Simulation summary

## NiHg [Pm-3m], compare: mixture
RPBE results
volume in RPBE: 16.15 Å³ per atom
formation energy in RPBE: 0.379 eV per atom
lab value: NiHg (P4/mmm): volume 13.99 Å³/atom (diffraction)